Calculated properties

Sn2CoMn3V2 in R3m
functional: r²SCAN
isotropic shear modulus μ (Hill approximation): 112.1 GPa
Young's modulus E in the Hill approximation: 286.8 GPa
elastic stiffness coefficient c11: 368.1 GPa
elastic stiffness coefficient c12: 142.8 GPa
elastic stiffness coefficient c13: 138.8 GPa
elastic stiffness coefficient c33: 372.5 GPa

PtRh2ScB in P4/mmm
functional: PET-OMat-S (machine-learned potential)
isotropic shear modulus μ (Hill approximation): 77.55 GPa
Young's modulus E in the Hill approximation: 205.4 GPa
elastic stiffness coefficient c11: 332.9 GPa
elastic stiffness coefficient c12: 127.7 GPa
elastic stiffness coefficient c13: 114.4 GPa
elastic stiffness coefficient c33: 377.4 GPa

LiHF2 in R-3m
functional: PBEsol
isotropic shear modulus μ (Hill approximation): 20.03 GPa
Young's modulus E in the Hill approximation: 53.09 GPa
elastic stiffness coefficient c11: 70.52 GPa
elastic stiffness coefficient c12: 21.44 GPa
elastic stiffness coefficient c13: 29.66 GPa

PtRu7 in P-6m2
functional: MACE-MPA-0 (machine-learned potential)
isotropic shear modulus μ (Hill approximation): 183.5 GPa
Young's modulus E in the Hill approximation: 464.3 GPa
elastic stiffness coefficient c11: 627.0 GPa
elastic stiffness coefficient c12: 203.2 GPa
elastic stiffness coefficient c13: 183.7 GPa
elastic stiffness coefficient c33: 578.9 GPa

ScAl4N5 in Imm2
functional: PET-OMAD-S (machine-learned potential)
isotropic shear modulus μ (Hill approximation): 86.62 GPa
Young's modulus E in the Hill approximation: 224.3 GPa
Poisson's ratio (Hill): 0.294
aggregate compressional wave velocity VP: 9.472 km/s
vt (polycrystal): 5.112 km/s
Debye temperature derived from elastic moduli: 760.0 K

moissanite-6H (SiC)
functional: MACE-MPA-0 (machine-learned potential)
isotropic shear modulus μ (Hill approximation): 161.5 GPa
Young's modulus E in the Hill approximation: 388.6 GPa
elastic stiffness coefficient c11: 450.3 GPa
elastic stiffness coefficient c12: 136.5 GPa
elastic stiffness coefficient c13: 62.00 GPa
elastic stiffness coefficient c33: 540.5 GPa
measured: shear modulus = 183 GPa (α (mainly 6H), ceramic, pressureless sintered with B, residual graphite, density 3.163 g/cm3, ultrasonic wave speeds), Young's modulus = 410 GPa (α (mainly 6H), ceramic, 99.3% dense, sintered with 3700 ppm B, minor graphite), C11 = 501 GPa (6-layer polytype, single crystal, 300 K), C12 = 92 GPa (6H, 300 K, ultrasonic resonance), C13 = 52 GPa (6-layer polytype, single crystal, 300 K), C33 = 564 GPa (6H, single crystal, 298 K, mixed polytype specimen, predominantly 6H)

Cu2CdZrTe4 in Aem2
functional: PET-MAD-S 1.6 (machine-learned potential)
remark: doubtful: the cell is unstable against strain in DFT
isotropic shear modulus μ (Hill approximation): 9.88 GPa
Young's modulus E in the Hill approximation: 27.69 GPa
Poisson's ratio (Hill): 0.401
aggregate compressional wave velocity VP: 3.220 km/s
vt (polycrystal): 1.309 km/s
Debye temperature derived from elastic moduli: 141.6 K

Sn4MgS5 in I4/m
functional: MACE-MPA-0 (machine-learned potential)
remark: doubtful: the cell is unstable against strain in DFT
isotropic shear modulus μ (Hill approximation): 8.69 GPa
Young's modulus E in the Hill approximation: 24.13 GPa
elastic stiffness coefficient c11: 52.68 GPa
elastic stiffness coefficient c12: 16.25 GPa
elastic stiffness coefficient c13: 26.85 GPa
elastic stiffness coefficient c33: 100.1 GPa

Al2SbBi in P-4m2, on the lattice of Ga2SbBi
functional: PET-OMAD-S (machine-learned potential)
isotropic shear modulus μ (Hill approximation): 25.80 GPa
Young's modulus E in the Hill approximation: 66.23 GPa
elastic stiffness coefficient c11: 92.06 GPa
elastic stiffness coefficient c12: 22.04 GPa
elastic stiffness coefficient c13: 39.16 GPa
elastic stiffness coefficient c33: 73.53 GPa

NiRu5W2 in Amm2
functional: r²SCAN
isotropic shear modulus μ (Hill approximation): 167.0 GPa
Young's modulus E in the Hill approximation: 427.6 GPa
Poisson's ratio (Hill): 0.280
aggregate compressional wave velocity VP: 6.216 km/s
vt (polycrystal): 3.437 km/s
Debye temperature derived from elastic moduli: 476.7 K

AlTaCo2 in P4/mmm, keeping the Ti2TaAl lattice
functional: PET-OMat-S (machine-learned potential)
isotropic shear modulus μ (Hill approximation): 28.41 GPa
Young's modulus E in the Hill approximation: 69.08 GPa
elastic stiffness coefficient c11: 65.84 GPa
elastic stiffness coefficient c12: 18.87 GPa
elastic stiffness coefficient c13: 29.43 GPa
elastic stiffness coefficient c33: 83.62 GPa

HfSc2MgO in P4/mmm
functional: MACE-MPA-0 (machine-learned potential)
isotropic shear modulus μ (Hill approximation): 54.13 GPa
Young's modulus E in the Hill approximation: 137.3 GPa
elastic stiffness coefficient c11: 134.7 GPa
elastic stiffness coefficient c12: 69.42 GPa
elastic stiffness coefficient c13: 77.72 GPa
elastic stiffness coefficient c33: 179.9 GPa

Au5AgCo in R3m
functional: SevenNet-0 (machine-learned potential)
isotropic shear modulus μ (Hill approximation): 13.57 GPa
Young's modulus E in the Hill approximation: 39.16 GPa
elastic stiffness coefficient c11: 141.8 GPa
elastic stiffness coefficient c12: 117.4 GPa
elastic stiffness coefficient c13: 94.37 GPa
elastic stiffness coefficient c33: 130.9 GPa

BiSn2AgNi3 in Cm
functional: MACE-MPA-0 (machine-learned potential)
isotropic shear modulus μ (Hill approximation): 29.98 GPa
Young's modulus E in the Hill approximation: 80.58 GPa
Poisson's ratio (Hill): 0.344
aggregate compressional wave velocity VP: 3.664 km/s
vt (polycrystal): 1.786 km/s
Debye temperature derived from elastic moduli: 226.1 K

TiCaSrO4 in Cmcm
functional: rigid-ion Morse (force field)
isotropic shear modulus μ (Hill approximation): 63.21 GPa
Young's modulus E in the Hill approximation: 163.0 GPa
Poisson's ratio (Hill): 0.289
aggregate compressional wave velocity VP: 7.022 km/s
vt (polycrystal): 3.824 km/s
Debye temperature derived from elastic moduli: 538.1 K

Mg4BaGeSi2 in P4/mmm
functional: SevenNet-0 (machine-learned potential)
isotropic shear modulus μ (Hill approximation): 20.73 GPa
Young's modulus E in the Hill approximation: 54.41 GPa
elastic stiffness coefficient c11: 81.10 GPa
elastic stiffness coefficient c12: 28.46 GPa
elastic stiffness coefficient c13: 34.72 GPa
elastic stiffness coefficient c33: 77.06 GPa

Ag7Ni in C2/m
functional: SevenNet-0 (machine-learned potential)
isotropic shear modulus μ (Hill approximation): 18.20 GPa
Young's modulus E in the Hill approximation: 51.43 GPa
Poisson's ratio (Hill): 0.413
aggregate compressional wave velocity VP: 3.531 km/s
vt (polycrystal): 1.359 km/s
Debye temperature derived from elastic moduli: 178.0 K

W3FeCo4 in I4/mmm, on the lattice of Cr3FeCo4
functional: MACE-MPA-0 (machine-learned potential)
isotropic shear modulus μ (Hill approximation): 191.1 GPa
Young's modulus E in the Hill approximation: 513.6 GPa
Poisson's ratio (Hill): 0.344

C5H12Te4 in I-4
functional: rVV10
isotropic shear modulus μ (Hill approximation): 2.54 GPa
Young's modulus E in the Hill approximation: 7.14 GPa
elastic stiffness coefficient c11: 18.60 GPa
elastic stiffness coefficient c12: 13.94 GPa
elastic stiffness coefficient c13: 8.47 GPa

ScS4 in P4/mcc
functional: MACE-MPA-0 (machine-learned potential)
isotropic shear modulus μ (Hill approximation): 18.32 GPa
Young's modulus E in the Hill approximation: 47.86 GPa
elastic stiffness coefficient c11: 81.50 GPa
elastic stiffness coefficient c12: 53.85 GPa
elastic stiffness coefficient c13: 10.33 GPa
elastic stiffness coefficient c33: 70.87 GPa

ordered AlTe0.5Se0.5 in P3m1
functional: BEEF-vdW
isotropic shear modulus μ (Hill approximation): 11.07 GPa
Young's modulus E in the Hill approximation: 27.57 GPa
elastic stiffness coefficient c11: 71.78 GPa
elastic stiffness coefficient c12: 18.34 GPa
elastic stiffness coefficient c13: 4.07 GPa

Ni7Pt in Cmmm
functional: MEAM (force field)
isotropic shear modulus μ (Hill approximation): 89.27 GPa
Young's modulus E in the Hill approximation: 232.4 GPa
Poisson's ratio (Hill): 0.302
aggregate compressional wave velocity VP: 5.351 km/s
vt (polycrystal): 2.850 km/s
Debye temperature derived from elastic moduli: 420.7 K

Au4NbMg3 in P4/mmm
functional: PET-MAD-S 1.6 (machine-learned potential)
isotropic shear modulus μ (Hill approximation): 31.64 GPa
Young's modulus E in the Hill approximation: 85.31 GPa
elastic stiffness coefficient c11: 117.6 GPa
elastic stiffness coefficient c12: 68.57 GPa
elastic stiffness coefficient c13: 91.32 GPa
elastic stiffness coefficient c33: 113.5 GPa

NiCoHf2Si2Ge2 in P1, P1 atomic arrangement with 50% mixed pairs
functional: PET-OMat-S (machine-learned potential)
isotropic shear modulus μ (Hill approximation): 37.59 GPa
Young's modulus E in the Hill approximation: 103.5 GPa
maximum phonon frequency at Γ (simulation cell): 363.7 cm-1
ΔE relative to the Pm ordered structure (75% unlike pairs): 7.511 meV/atom
Poisson's ratio (Hill): 0.377
aggregate compressional wave velocity VP: 4.495 km/s